Calculated properties

We ran PET-OMat-S+D3(BJ) (machine-learned potential) on InGa4Sb5 (I-4m2) and found that its formation energy per atom is -0.1 eV atom⁻¹.
When the Ti-Ir-Pt-Al compound Ti3Ir2PtAl3 (P-62m) is calculated with BLYP, the formation energy per atom is -1.0 eV atom⁻¹.
We ran DFT (PBEsol) on HfPtAu2 (P4/mmm) and found that its formation energy per atom is -0.4 eV atom⁻¹.
When lead strontium sulfide (Pb2SrS3) (P-3m1) is calculated with WC (remark: doubtful: it includes the strain energy of another functional's geometry), the formation energy per atom is -1.1 eV atom⁻¹.
We ran DFT (PBEsol) on Zr2VN3 (Amm2) and found that its formation energy per atom is -1.3 eV atom⁻¹.
When the Pd-Ag-Sn compound PdAgSn4 (P4/mmm) is calculated with r2SCAN meta-GGA, the formation energy per atom is -0.1 eV atom⁻¹.
When wurtzite BP (P63mc) is calculated with r2SCAN meta-GGA, the formation energy per atom is -0.5 eV atom⁻¹. As measured, BP (F-43m) has a formation enthalpy of -115 kJ/mol (give or take 0.024, from β-rhombohedral boron and white phosphorus, at 298 K, by fluorine combustion calorimetry).
We ran DFT-LDA on BaIrGe (P4/nmm) (remark: doubtful: it includes the strain energy of another functional's geometry) and found that its formation energy per atom is -0.6 eV atom⁻¹.